Simulation summary

According to DFT-r2SCAN, Ir1 O5 Sr3 (space group Immm) has a cell volume per atom of 16.2 Å^3/atom. According to r2SCAN+U, CuMnTeO5F (space group Pna21) has a cell volume per atom of 11.2 Å^3/atom. According to DFT-r2SCAN, Mo2SiO6 (space group P21) has a cell volume per atom of 11.6 Å^3/atom. According to r2SCAN+rVV10, P2 Rh1 W3 (space group Imm2) has a cell volume per atom of 14.6 Å^3/atom. At the r2SCAN+U level, Cr1 Fe2 Lu1 O6 (space group P1) shows a cell volume per atom of 10.6 Å^3/atom. At the DFT-r2SCAN level, C1 Ta3 Ti1 (space group P2/m) shows a cell volume per atom of 15.4 Å^3/atom. At the r2SCAN+U level, CaFeO₃ (calcium ferrate(IV)) (space group R3̄c) shows a cell volume per atom of 10.7 Å^3/atom. At the DFT-r2SCAN level, Au1 Cu1 Mg1 O2 (space group P2₁/c) shows a cell volume per atom of 11.1 Å^3/atom. According to HSEsol, NaLiLu2(NO3)8 (space group P1) has a cell volume per atom of 16.9 Å^3/atom. According to r2SCAN+U, zinc-blende cobaltous oxide has a cell volume per atom of 11.9 Å^3/atom. Experimentally, CoO (Fm-3m) has a volume of 9.65 Å³/atom (diffraction). At the DFT-r2SCAN level, Ba2PtSiO6 (space group C2/c) shows a cell volume per atom of 15.0 Å^3/atom. According to r2SCAN+rVV10, Bi1 W1 (space group P6₃/m) has a cell volume per atom of 26.3 Å^3/atom.